With LDA, we obtain for ordered Zn0.5Cd2.5WN4 (P1) an effective mass of electrons of 0.78 m_0.
With PBEsol, we obtain for the (100) surface of MgTaNbO6 (P-421m) (4.7 Å film) an E_vac − E_VBM of 8.0 eV.
Calculations on Mn2RuPtP2 (100) (Pmn21) (7.3 Å thick) with PBEsol yield a vacuum work function of 4.9 eV.
With PBEsol, we obtain for hexagonal close-packed aluminum (10-10) (7.4 Å thick) a mean nearest-neighbour (NN) spacing of 2.825 angstrom, a geometric slab thickness excluding atomic radii of 5.683 angstrom and a shortest nearest-neighbor distance of 2.820 angstrom.
Calculations on a neutral C interstitial in IrPtSi2 (P21/m) (32-atom cell, from the pure elements) with rev-vdW-DF2 (remark: doubtful: it includes the strain energy of another functional's geometry) yield an E_form of 3.6 eV.
Calculations on rutile-type zirconium dioxide (001) (P42/mnm) (4.9 Å thick) with MACE-MPA-0 (machine-learned potential) yield an E_surf of 1.9 J/m². Measurements on ZrO2 (amorphous) find a mean surface energy of 0.7 J/m² (surface enthalpy, derived from experimental data).
Calculations on a sheet of GeSb2Se4 (R3m) (1 layer) with HSE06 yield a theoretical E_g^dir of 0.621 eV.
Calculations on ordered Mg0.5Cd0.5Ag (110) (Fm-3m) (7.0 Å thick) with r²SCAN (remark: doubtful) yield a density of states within about 0.2 eV of the Fermi energy of 0.411 states/eV per atom.
Calculations on rutile-type calcium bromide (001) (P42/mnm) (6.6 Å thick) with HSE06 yield a theoretical band gap of 5.0 eV.
Calculations on silicon dioxide (Cc) with PBE yield a V/N of 16 Å³ per atom. In the lab, it shows a volume of 14.74 Å³/atom (diffraction).
With HSE06@PBE, we obtain for InGaS2 (P-3m1) a theoretical E_g^dir of 1.791 eV.
Calculations on Se on the N site (site 1 of 6) in In5AlN6 (P3m1) (1 in every 18 substituted) with MACE-MPA-0 (machine-learned potential) yield a substitution energy of 0.4 eV.
With PBEsol, we obtain for LiNbO3-type lithium osmate (11-20) (7.6 Å thick) a density of states within about 0.2 eV of the Fermi energy of 0.429 states/eV per atom.
With PET-OMat-S+D3(BJ) (machine-learned potential), we obtain for ZnCd2S3 (Cmc21) a V/N of 23 Å³ per atom.
With WC, we obtain for ScGaIn2O6 (R3) (remark: doubtful: it includes the strain energy of another functional's geometry) an E_mix (ref. ScInO3 and GaInO3, both R-3) of 13.56 meV atom⁻¹.
Calculations on beta-tin(IV) nitride (0001) (P63/m) (6.9 Å thick) with PBE yield an E_vac − E_VBM of 5.8 eV. Experimentally, Sn3N4 (Fd-3m) has an ionisation energy of 5.9 eV (film).